Computed values

La2MnRh3Ge4 [P-4m2, tetragonal]; DFT (r2SCAN); formation energy: -0.84 eV/atom
Ba2PdCu [R3m, rhombohedral]; r²SCAN+rVV10; bulk modulus: 20 GPa
B2 BaS; r²SCAN+rVV10; bulk over shear modulus: 1.94; longitudinal sound speed: 4.16 km/s; transverse sound speed: 2.30 km/s; mean sound speed: 2.56 km/s; Debye temperature: 252 K; minimum lattice thermal conductivity: 0.53 W/(m K)
Eu2ScMoO6 [P21/c]; r²SCAN+U (remark: One compound that might be among its lowest competing phases, Eu4Mo4O11 (from the Materials Project, space group Pbam, with 76 atoms in its primitive cell), went uncalculated, so the energy above the hull may be too low); energy above hull: 0.0 meV/atom
Rh2AuSi [P4/mmm, tetragonal]; DFT (r2SCAN); states at the Fermi level: 0.50 per eV per atom
MgCu4Al [F-43m, cubic]; DFT (r2SCAN); absorption of a small sphere in water (400 to 700 nm): 16 μm²/μm³; absorption of a small sphere in water (700 to 1350 nm): 5.4 μm²/μm³
A15 Mo3Ga; DFT (r2SCAN); colour CIELAB (L*): 81; colour CIELAB (a*): -1; colour CIELAB (b*): 1; colour CIELAB (C*): 2
CaSeO3 [Pnma, orthorhombic]; DFT (r2SCAN); distance to the next valence band: 0.00 eV
Ta2VPt [P4_2/mmc, tetragonal]; DFT (r2SCAN); colour CIELAB (L*): 83; colour CIELAB (a*): 1; colour CIELAB (b*): 0.00; colour CIELAB (C*): 1
CoGaTeO6 [C2/c, monoclinic]; r²SCAN+U; net magnetic moment: 0.00 μB/atom
YTa7O19 [P-6c2, hexagonal]; DFT (r2SCAN); mean electron effective mass: 3.00 m_e
AgZn2Ga3 [Fddd, orthorhombic]; DFT (r2SCAN); resistivity times mean free path along worst axis: 16.2 ×10⁻¹⁶ Ω m²